SrTaO₂N (space group P-1); HSE06; cell volume per atom 14.3 Å3/atom
nickel cobalt chloride (NiCo₂Cl₆) (space group P-3m1); r2SCAN+U; cell volume per atom 21.8 Å3/atom
Li₄OI₂ (space group P4/mmm); PBE; cell volume per atom 18.6 Å3/atom
Na2RuTaO6 (space group R3); r²SCAN; cell volume per atom 12.5 Å3/atom
ordered PBr₀.₅Cl₃.₅ (space group Cm); r2SCAN+D4; cell volume per atom 30.5 Å3/atom
strontium calcium tin sulfide (Sr₂CaSnS₄) (space group Pmn2₁); r²SCAN; cell volume per atom 26.3 Å3/atom
cubic TiO₂ (space group Fm-3m); PBE; cell volume per atom 9.4 Å3/atom; vs experiment: TiO2 (P42/mnm): volume 10.38 Å³/atom (diffraction)
EuWO₂N (space group P4/mmm); r²SCAN; cell volume per atom 12.4 Å3/atom
K-Pd-Pb compound K₂PdPb₄ (space group I4/mcm); r2SCAN+rVV10; cell volume per atom 36.3 Å3/atom
Bi3O4I (space group P4/mmm); r2SCAN+D4; cell volume per atom 19.1 Å3/atom
CdCo2F6 (space group Immm); r2SCAN+rVV10; cell volume per atom 11.0 Å3/atom
Mn₃Fe₂O₂F₈ (space group P-42₁m); r²SCAN; cell volume per atom 11.9 Å3/atom
hafnium titanium oxide (HfTi₂O₆) (space group C2/m); r2SCANh; cell volume per atom 11.4 Å3/atom
Ta-Re compound Ta₂Re (space group P-3m1); r²SCAN; cell volume per atom 16.7 Å3/atom
sodium silver antimonide (Na₂AgSb) (space group Cmcm); r2SCAN+rVV10; cell volume per atom 25.6 Å3/atom; vs experiment: volume 26.50 Å³/atom (diffraction)
Cd2TeSe (space group R3m); rev-vdW-DF2; cell volume per atom 32.0 Å3/atom
sodium iron oxide (Na₂FeO₃) (space group P-3m1); r2SCAN+U; cell volume per atom 11.2 Å3/atom
USbTe (space group P4/nmm); r²SCAN; cell volume per atom 29.4 Å3/atom; vs experiment: volume 28.15 Å³/atom (diffraction)
Ti-V-Os-Cu compound Ti₄VOs₂Cu (space group P4/mmm), ISPIN = 1; r²SCAN; cell volume per atom 14.6 Å3/atom
cesium potassium calcium fluoride (CsKCa₂F₆) (space group Cmmm); r2SCAN0; cell volume per atom 17.7 Å3/atom
UCo2B2 (space group I4/mmm); r²SCAN; cell volume per atom 11.5 Å3/atom
MnC₂O₄ (space group P2₁/c); r2SCAN+U+rVV10; cell volume per atom 10.6 Å3/atom
zirconium molybdenum iodide (ZrMoI₇) (space group Cm); r2SCAN+rVV10; cell volume per atom 39.4 Å3/atom
chromium vanadium oxide (CrV₂O₆) (space group Pc); r2SCAN+U; cell volume per atom 9.9 Å3/atom
La-Lu-Ir compound La₈LuIr (space group Cmcm); r²SCAN; cell volume per atom 34.9 Å3/atom
manganese nickel silicide (Mn₃Ni₂Si) (space group Fd-3m); r²SCAN; cell volume per atom 12.7 Å3/atom
lithium lutetium hydride (LiLuH₃) (space group P6₃/mmc); r²SCAN; cell volume per atom 10.1 Å3/atom
LaAl2Si2 (space group P-3m1); PBE; cell volume per atom 21.9 Å3/atom
Cs2LiWCl6 (space group Fm-3m); r2SCAN+rVV10; cell volume per atom 25.9 Å3/atom
titanium silicide (Ti₅Si₃) (space group I4/mcm); r²SCAN; cell volume per atom 15.2 Å3/atom; vs experiment: Ti5Si3 (P63/mcm): volume 15.57 Å³/atom (diffraction)
Mg-In-Ga-Sn compound Mg₂In₄GaSn (space group P4/mmm); PBE; cell volume per atom 24.6 Å3/atom
manganese iron selenide (Mn₃Fe₂Se₆) (space group C222); r²SCAN; cell volume per atom 24.6 Å3/atom